Q: What does DFT-PBE give for Rb$_{2}$P$_{3}$ (space group Fmmm)?
A: The Hill-averaged shear modulus G$_{H}$ is 8.16 GPa, the Hill-averaged Young's modulus is 20.68 GPa, the Poisson's ratio ν$_{H}$ in the Hill approximation is 0.267, the polycrystalline longitudinal elastic wave velocity v$_{l}$ is 3.115 km s⁻¹ and the v$_{t}$ (polycrystal) is 1.757 km s⁻¹.

Q: What does DFT-PBE give for stishovite (SiO$_{2}$) (space group P4$_{2}$/mnm)?
A: The Hill-averaged shear modulus G$_{H}$ is 201.6 GPa and the Hill-averaged Young's modulus is 484.3 GPa.
Measurements on it find a shear modulus of 220 GPa (stishovite, 298 K, Voigt-Reuss-Hill average) and a Young's modulus of 536.2 GPa (single crystal, Hill average of measured single-crystal constants).

Task: estimate the MACE-MPA-0 (machine-learned potential) result for InAlO$_{3}$ (space group R$\bar{3}$).
Answer: Hill-averaged shear modulus G$_{H}$ 88.28 GPa, Hill-averaged Young's modulus 228.7 GPa, C11 326.1 GPa, C12 137.0 GPa, C13 108.2 GPa and C33 320.2 GPa

Task: estimate the PET-OMat-S (machine-learned potential) result for TaP (space group P$\bar{6}$m2) (constrained to the MoP lattice).
Answer: Hill-averaged shear modulus G$_{H}$ 150.5 GPa, Hill-averaged Young's modulus 385.9 GPa, C11 381.8 GPa, C12 206.6 GPa, C13 237.0 GPa and C33 603.9 GPa